GGA-PBEsol run on Al2GaAs3 (#156), (10-10)-plane biaxial strain: +2% finished: ΔE vs. the undeformed cell = 7.842 meV atom⁻¹, average in-plane normal stress (+ tensile, − compressive) = 2.735 GPa
HSE06+D3(BJ) run on tetradymite-type Bi2Se2Te, [1-100], [11-20] shear strain component = +2.4% finished: computed energy gap = 0.99 eV [experimental value: unstrained Bi2Se2Te (alloy, R-3m): band gap = 0.25 eV (ARPES at 10-80 K)]
DFT-LDA run on ordered Rb0.75K0.25H (#65) (remark: doubtful) finished: hole effective mass (harmonic mean over directions) = 0.559 m0
GGA-PBEsol run on Li6NO5I (#216) finished: elastic tensor component C44 = 34.15 GPa, ν (Hill average) = 0.248, longitudinal wave speed cL in a polycrystal = 5.848 km s⁻¹, isotropic aggregate VS = 3.387 km s⁻¹, θD from elastic constants = 507.5 K
AM05 run on CdAl2Se4 (cadmium aluminum selenide) (#121) finished: formation enthalpy = -0.74 eV per atom
GGA-PBEsol run on Zr2HfSiC4 (#156), (11-20)-plane biaxial strain: -1.5% finished: computed energy gap = 0.54 eV
HSE run on MoTi2Nb2Ta (#65) (remark: without LO-TO splitting) finished: top zone-centre optical mode = 193 cm^-1
GGA-PBEsol run on SnCuZr (#187) finished: orientation-averaged ρλ product = 38.88 10⁻¹⁶ Ω m², resistivity–mean free path product in the basal plane = 43.69 10⁻¹⁶ Ω m², product of resistivity and electron mean free path along the c direction = 31.87 10⁻¹⁶ Ω m², ν (Hill average) = 0.267, longitudinal wave speed cL in a polycrystal = 5.044 km s⁻¹, isotropic aggregate VS = 2.842 km s⁻¹
RPA@r²SCAN run on Pt (platinum) (#194) (remark: doubtful: it includes the strain energy of another functional's geometry) finished: energy relative to fcc = 46.75 meV atom⁻¹
HSE06+D3 run on t-selenium finished: computed energy gap = 2.10 eV [experimental value: band gap = 1.74 eV (hexagonal, 300 K)]
HSE run on rhombohedral barium bismuthate (#148), uniaxial [0001] strain of +1.6% finished: computed Eg (direct) = 2.077 eV, ΔE vs. the undeformed cell = 1.679 meV atom⁻¹, uniaxial stress (tension positive) = 2.024 GPa
HSE12s run on Zn2Mg2Ba (#65) finished: computed energy gap = 0.00 eV